ordered BaZr0.5Ti0.5O3 (P4/mmm) (under uniaxial strain of +1.5% in the [001] direction) was studied in DFT (PBEsol), where its calculated band-gap energy equals 1.8 eV. When unstrained BaZr0.5Ti0.5O3 (alloy, Pm-3m) is measured, the band gap is 3.3 eV (diffuse reflectance).

AsO6Pb2Ta (Amm2) (under uniaxial strain of -2% in the [001] direction) was studied in HSE06@PBE, where its calculated band-gap energy equals 1.2 eV.

Within r2SCAN meta-GGA, BaHI (P4/nmm) (+1.12% shear strain between [100] and [001]) is found to have a calculated band-gap energy of 3.0 eV.

ordered Ta0.5Nb0.5VO5 (Amm2) ((001)-plane biaxial strain: +2%) was studied in PW91, where its calculated band-gap energy equals 1.6 eV.

Within HSE06@PBE, calcite-type AlBO3 is found to have a calculated band-gap energy of 7.9 eV.

Within optB88-vdW, cubic O3SrZr is found to have a calculated band-gap energy of 3.3 eV.

CoNi3Si4 (R3) (strained +2.25% in shear between [0001] and [11-20]) was studied in DFT (PBE), where its calculated band-gap energy equals 0.0 eV.

Within DFT (PBEsol), AlInO3 (R32) ((0001)-plane biaxial strain: -1.5%) is found to have a calculated band-gap energy of 2.7 eV.

Within B3PW91, Sn2S3Te (C2) is found to have a calculated band-gap energy of 2.7 eV.

Within DFT-LDA, ordered Hf0.5Ti0.5Si2 (F222) is found to have a calculated band-gap energy of 0.0 eV.

Within HSE06 hybrid DFT, a 2D sheet of AlSe4V (remark: doubtful: the step to a band edge, which was taken from another method's bands, may not hold here) is found to have a calculated band-gap energy of 0.0 eV.

Within HSE06 hybrid DFT, GeHfO4 (R-3m) is found to have a calculated band-gap energy of 3.0 eV.

ordered Hf0.25Zr0.75C (C2/m) was studied in r2SCAN meta-GGA, where its calculated band-gap energy equals 0.0 eV.

Within WC, ordered Ge0.5Si0.5O2 (Cmmm) ((001)-plane biaxial strain: +0.8%) is found to have a calculated band-gap energy of 2.6 eV.

Within HSE06@PBE, AlN (P6_3/mmc) is found to have a calculated band-gap energy of 6.2 eV. In experiments on AlN (wurtzite, P63mc), the band gap is 6.2 eV (298 K).

B6Ba2MgO12 (R-3) (at a pressure of 4.5 GPa) was studied in HSE06@PBE, where its calculated band-gap energy equals 7.4 eV. In experiments on B6Ba2MgO12 (R-3) at ambient pressure, the optical gap is 6.97 eV (single crystal, UV transmission cut-off).

ZrGeO4 (I41/a) was studied in HSE06@PBE, where its calculated band-gap energy equals 6.0 eV.

ordered Hf0.25Zr0.75O2 (P-4m2) (strained +3.6% in shear between [110] and [001]) was studied in DFT (PBE), where its calculated band-gap energy equals 4.2 eV.

Within GW (G0W0 from LDA), ordered Si0.5Ge0.5 (Pmma) is found to have a calculated band-gap energy of 0.8 eV. When Si0.5Ge0.5 (alloy, amorphous) is measured, the optical gap is 1.45 eV (film, hydrogenated a-Si,Ge:H, about 50 at.% Ge, glow discharge, Tauc plot).

Within r2SCAN meta-GGA, PbSeSnTe (P4/mmm) (under uniaxial strain of +1.5% in the [001] direction) is found to have a calculated band-gap energy of 0.0 eV.

Within GLLB-SC, NbO5Ta (Pmc2_1) ((001)-plane biaxial strain: -0.75%) is found to have a calculated band-gap energy of 5.2 eV.

Within LAK, HfLaO6Sr2 (Fm-3m) is found to have a calculated band-gap energy of 0.0 eV.

Within PBEsol+D3, zinc-blende AlAs is found to have a calculated band-gap energy of 1.3 eV. When it is measured, the band gap is 2.15 eV (zincblende, 298 K).

CsI (Fm-3m) ((001)-plane biaxial strain: +3%) was studied in HSE06 hybrid DFT, where its calculated band-gap energy equals 4.9 eV. When unstrained CsI (CsCl type, Pm-3m) is measured, the band gap is 6.1 eV.

Within DFT (PBEsol), MgTe (F-43m) is found to have a calculated band-gap energy of 2.5 eV. Experiment gives it a band gap of 3.5 eV (quoted in the Experimental column of Table 1).

TiSi5C6 (P3m1) was studied in HSE06 hybrid DFT, where its calculated band-gap energy equals 1.8 eV.

Mo2W5 (I4/mmm) ((001)-plane biaxial strain: +2.4%) was studied in AM05, where its calculated band-gap energy equals 0.0 eV.

A sheet of In3GaS4 was studied in DFT (PBEsol), where its calculated band-gap energy equals 1.9 eV.

Within DFT (PBEsol), Sc2BN3 (Immm) is found to have a calculated band-gap energy of 0.2 eV.

Within HSE06 hybrid DFT, MnSe (P6_3/mmc) (remark: doubtful: the step to a band edge, which was taken from another method's bands, may not hold here) is found to have a calculated band-gap energy of 1.4 eV. Measurements on MnSe (NaCl type, Fm-3m) find a band gap of 2.5 eV.

ordered RbCaAs0.5Sb0.5 (P4mm) ((001)-plane biaxial strain: +0.5%) was studied in DFT (PBEsol), where its calculated band-gap energy equals 1.4 eV.

Within DFT (PBEsol), H2OSb4Sr8 (I4/mmm) is found to have a calculated band-gap energy of 0.9 eV.